antiperovskite Sr3GeO (Pnma), -0.75% biaxial strain in the (001) plane by CHGNet 0.3.0+D3(BJ) (machine-learned potential) -> average volume per atom 25.3 Å^3/atom; vs lab value: unstrained Sr3GeO (Pnma): volume = 25.73 Å³/atom (diffraction)
MgZnSe2 (Aem2) by CAM-B3LYP -> calculated band gap 5.63 eV
SrCuMnGe2 (I-4m2), +2% uniaxial strain along [001] by LDA -> strain energy 1.666 meV per atom, uniaxial stress (tension positive) 1.341 GPa
Zn4SSePo2 (I-42m) by HSE06 -> calculated band gap 0.96 eV